Crystal  Space group  Functional  Mean atomic volume [Å³ per atom]  experiment
tetragonal ScTe₄  No. 124  r²SCAN+rVV10  31.2  -
tetragonal Hf₃Pd₁₂Hg  No. 123  r2SCAN  15.9  -
tetragonal Hf₂Be₂In  No. 127  r2SCAN  16.1  -
TmFe4Ge2  P42/mnm  r2SCAN  14.9  -
Cs3GaSe3  P21/c  r²SCAN+rVV10  37.0  -
C15 CuBe₂  -  r2SCAN  8.8  -
monoclinic Sc₈Ni₂Ru  No. 12  r2SCAN  19.6  -
sulvanite-type Cu3VTe4  P-43m  r²SCAN+rVV10  25.0  -
hexagonal InHf₃N₂  No. 194  LDA  14.3  -
orthorhombic BaPr₂NiO₅  No. 71  r²SCAN+U+rVV10  15.0  volume = 14.85 Å³/atom (diffraction)
MgCdTe2  Pmn21  r²SCAN+rVV10  34.0  -
tetragonal Mg₈NbPd₄₀Sb₇  No. 139  r2SCAN  16.8  -